According to HSE06+D3(BJ), SiP (space group R3̄m) has a V/N of 19.1 Å3/atom. Measurements on SiP (Cmc21) find a volume of 20.64 Å³/atom (293 K, diffraction).
According to HSE06, Cu₁₀InSn (space group C2/m) (-0.8% biaxial strain in the (010) plane) has a V/N of 13.5 Å3/atom.